Computed values

PBEsol predicts that a 2D form of S₄Se₂W₃ (-3% uniaxial strain along the shortest lattice vector) (remark: doubtful) has an ionization energy of 5.2 eV.

MS2 gives Ba2FeTaO6 (P4/mmm) (remark: not the ground state) a density of states within about 0.2 eV of the Fermi level of 0.170 states/eV per atom, a spin polarisation near the Fermi level of -68.33 % and a largest spin moment on one atom of 3.892 μB.

LDA predicts that NiRu (P4/mmm, no. 123) (+1.5% strain applied along the [100] axis) has a volume of 12 Å³/atom.

PBE+U predicts that EuS₃Zr (Pnma, no. 62) has a lattice constant a of 7.168 Å, a lattice constant b of 9.777 Å and a lattice constant c of 6.720 Å. Experimentally, it has a = 8.465, b = 3.808, c = 13.823 Å (296 K, diffraction, on the paper's own axes).

PBEsol gives cubic NNb a volume of 10 Å³/atom. Experimentally, it has a volume of 10.47 Å³/atom (diffraction).

optB86b-vdW gives Al2ZrO5 (Cmcm) a calculated smallest direct gap of 4.948 eV.

PBEsol gives HfV (P-6m2, no. 187) (P = 10 GPa) a net magnetic moment of 0.5 μB/atom.

SevenNet-l3i5 (machine-learned potential) gives Ag₂O₆SbTa (R-3, no. 148) a shear modulus (Hill average) of 74.75 GPa, a Young's modulus (Hill average) of 196.7 GPa, an elastic constant C11 of 281.9 GPa, an elastic constant C12 of 120.8 GPa, an elastic constant C13 of 134.7 GPa and an elastic constant C33 of 255.4 GPa.

PBE gives TaNbO5 (Pmn21) (+2% uniaxial strain along [001]) a calculated band gap of 2.2 eV.

rVV10 predicts that rhombohedral Br₃Cr has a lattice constant a of 6.388 Å, a lattice constant c of 18.17 Å, a density of 4.525 g/cm³ and a mean distance to the nearest neighbour of 2.531 Å. In experiments on Br3Cr (R-3), a = 6.302 Å (rhombohedral BiI3-type) and the density is 4.75 g/cm³ (X-ray).

r²SCAN gives ordered Cd₀.₅Zn₀.₅O (P3m1, no. 156) a hole mass (harmonic mean over directions) of 0.303 m_e.

rSCAN gives PtSn₂Te₈Zr (C2/m, no. 12) a density of states within about 0.4 eV of the Fermi level of 0.426 states/eV per atom.

HSE06@PBE predicts that Ga3P2As (Cm) has a calculated band gap of 1.8 eV.

PBEsol predicts that O₆PbSrZr₂ (Pmm2, no. 25) has a longest distance from O to its first shell of neighbours of 2.233 Å.

LDA gives ordered Hf₀.₅Zr₀.₅O₂ (P-4m2, no. 115) (-1.6% (001) biaxial strain) an energy relative to the unstrained cell of 10.93 meV/atom and a mean in-plane stress, positive in tension of -10.49 GPa.

GLLB-SC predicts that ordered W₀.₅Mo₀.₅Se₂ (P-6m2, no. 187) has a mean electron effective mass of 0.55 m_e.